Simulation summary

CoFeO3 (space group R3c) by PBEsol → calculated E_g^dir 0.324 eV
ordered Sn0.2Si0.8C (space group P3m1, no. 156) by PET-MAD-S 1.6 (machine-learned potential) → bulk modulus B_0 195 GPa
rock salt TaC, -0.8% biaxial strain in the (110) plane by HSE03+SOC → calculated band gap E_g 0.00 eV
CuSeO3 (space group P-1, no. 2) by r²SCAN+D4 (remark: not the ground state) → net magnetic moment μ 0.20 μ_B/atom; vs lab value: CuSeO3 (Pnma): saturation moment per atom = 0.16 μB (powder, SQUID magnetometry in 1 T)
MgMo2O4 (space group Fd-3m, no. 227), at 12 GPa by PBEsol → atomic volume 10.4 Å³ per atom
Ca3AgIn2 (space group P4/mmm, no. 123) by r²SCAN+D3(BJ)-ATM → density of electronic states g(E) within roughly 0.4 eV on either side of the Fermi level 0.497 states/eV per atom
Mg3Cd3HfO8 (space group C2/m, no. 12) by r2SCAN → ρ_calc 6.438 g/cc, ⟨d_NN⟩ 2.163 Å, lattice parameter a 9.024 Å, lattice parameter b 9.038 Å, unit-cell edge length c 6.328 Å, angle between the a and c axes of the conventional cell 134.2 deg
AlN (space group P6_3/mmc, no. 194) by HSE06 → lowest ω_opt(Γ) (< 0 if imaginary) 203.7 cm^-1
Sc4Se3STe2 (space group C2) by PET-MAD-S 1.6 (machine-learned potential) (remark: without LO-TO splitting) → highest-frequency Γ mode without LO–TO splitting 291 cm^-1
Ta2CrMn2Re (space group C2/m, no. 12) by BLYP → density of electronic states g(E) within roughly 0.2 eV on either side of the Fermi level 1.249 states/eV per atom, DOS spin polarization near E_F 6.19 %, maximum local spin moment 1.263 μB
CaCdSn2P4 (space group I-4, no. 82) by PBEsol → heat of formation -0.24 eV atom⁻¹
Ca2Au (space group I4/mmm, no. 139) by optB88-vdW → atomic volume 28.3 Å³ per atom